Simulation summary

Formula	Symmetry	Functional	Remark	Result	experiment
KCuO	Cmcm	r2SCAN	doubtful	hole mass (harmonic mean over directions) 0.752 m_e	-
Rb3BiF6	R3	PBEsol	doubtful	hole mass (harmonic mean over directions) 3.587 m_e	-
OsAsSb	Pmn2₁	TASK	doubtful	hole mass (harmonic mean over directions) 0.700 m_e	-
RaSrMgMoO6	F-43m	HSE06	doubtful	hole mass (harmonic mean over directions) 1.669 m_e	-
BaAl2S4	Cccm	PBEsol	-	hole mass (harmonic mean over directions) 0.788 m_e; shear modulus (Hill average) 20.01 GPa; Young's modulus (Hill average) 50.68 GPa; Poisson's ratio (Hill average) 0.267; longitudinal speed of sound in a polycrystal 4.535 km/s	-
Be₂SbN₃	Cmc2₁	r2SCAN	-	hole mass (harmonic mean over directions) 0.615 m_e; shear modulus (Hill average) 123.3 GPa; Young's modulus (Hill average) 299.2 GPa; Poisson's ratio (Hill average) 0.213; longitudinal speed of sound in a polycrystal 8.079 km/s	-
GaB₂P₃	Imm2	WC	-	hole mass (harmonic mean over directions) 0.278 m_e	-
Sr₂SiO₄	Fddd	LDA	doubtful	hole mass (harmonic mean over directions) 2.147 m_e	-
LiHfRhPb	F4̄3m	PBEsol	-	hole mass (harmonic mean over directions) 0.543 m_e; shear modulus (Hill average) 59.26 GPa; Young's modulus (Hill average) 154.3 GPa; elastic constant C11 180.4 GPa; elastic constant C12 104.9 GPa	-
Ba₄S₃Se	Pm3̄m	SCAN+rVV10	-	hole mass (harmonic mean over directions) 0.567 m_e	-
Rb3SbSe4	I-43m	BEEF-vdW	-	hole mass (harmonic mean over directions) 1.763 m_e; elastic constant C11 25.62 GPa; elastic constant C12 4.46 GPa; elastic constant C44 -1.29 GPa	-
MgCdO₂	I4̄2d	r2SCAN	-	hole mass (harmonic mean over directions) 1.021 m_e	-
Al₂B₃N₄P	Imm2	r2SCAN	doubtful	hole mass (harmonic mean over directions) 0.410 m_e	-
K₂HgTe	Fm3̄m	PBEsol	-	hole mass (harmonic mean over directions) 0.473 m_e; shear modulus (Hill average) 10.98 GPa; Young's modulus (Hill average) 27.18 GPa; elastic constant C11 27.94 GPa; elastic constant C12 11.93 GPa	-
In₆AlAs₇	I4̄m2	r2SCAN	-	hole mass (harmonic mean over directions) 0.069 m_e	-
Na₂ThSnS₄	P2/m	r2SCAN	-	hole mass (harmonic mean over directions) 0.774 m_e	-
TlInSe2O6F2	Pm	LDA	-	hole mass (harmonic mean over directions) 1.234 m_e	-
CdGa₂S₄	P4̄2m	LDA	doubtful	hole mass (harmonic mean over directions) 0.798 m_e	CdGa2S4 (I-4): hole mass 0.59 m_e (single crystal, 10 K, analysis of measured exciton spectra)
Ba₂MgS₂BrCl	I4mm	WC	-	hole mass (harmonic mean over directions) 0.803 m_e	-
PoSe₂	C2/m	HSE06+D3(BJ)	doubtful	hole mass (harmonic mean over directions) 0.234 m_e	-
Mg₃Zn₃SSe₂Te₃	Pm	r2SCAN-L	doubtful	hole mass (harmonic mean over directions) 0.441 m_e	-
Ca₄NAsTe	Cmcm	r2SCAN+rVV10	-	hole mass (harmonic mean over directions) 0.331 m_e	-
MgCd₃Se₃S	R3m	LDA	-	hole mass (harmonic mean over directions) 0.259 m_e; highest zone-centre vibration of the computed cell 328.2 cm⁻¹; energy of mixing from MgCd3S4 and MgCd3Se4 in the P-43m structure 4.084 meV/atom	-
CsAuBr6	R-3	TASK	-	hole mass (harmonic mean over directions) 3.375 m_e	-
LiCuSi₄P₆	Cm	HSE06	-	hole mass (harmonic mean over directions) 0.549 m_e; energy of mixing from CuSi2P3 and LiSi2P3 in the Imm2 structure 3.482 meV/atom	-
Al₃InSi₂S₂	C2	mBEEF	doubtful	hole mass (harmonic mean over directions) 0.709 m_e	-
LuTaSe₄	P2/c	r2SCAN	-	hole mass (harmonic mean over directions) 0.338 m_e	-
CsGaSe₂	C2	PBEsol	-	hole mass (harmonic mean over directions) 1.140 m_e; shear modulus (Hill average) 4.57 GPa; Young's modulus (Hill average) 12.15 GPa; Poisson's ratio (Hill average) 0.331; longitudinal speed of sound in a polycrystal 2.135 km/s	-
Cd₄Hg₂S₃Te₂Se	Cm	HISS	-	hole mass (harmonic mean over directions) 0.285 m_e; energy of mixing from Cd4Hg2S3Te3 and Cd4Hg2S3Se3 in the Cm structure 9.700 meV/atom	-
Cd2Hg4SeS5	Cm	AM05	doubtful: the gap is so narrow that the bands may be inverted	hole mass (harmonic mean over directions) 0.117 m_e	-
RbSrCaO6I	R3	PBEsol	doubtful	hole mass (harmonic mean over directions) 3.321 m_e	-
Ga4AlP4Sb	Imm2	LDA	-	hole mass (harmonic mean over directions) 0.299 m_e	-